{"compound": "Li2MnOSe", "space_group": "Imma", "method": "DFT-r2SCAN", "volume [Å³ per atom]": 13.2}
{"compound": "rhombohedral dibarium nitride (Ba2N)", "space_group": "R-3m", "method": "rev-vdW-DF2", "volume [Å³ per atom]": 34.0, "experiment": "volume = 35.03 Å³/atom (293 K, diffraction)"}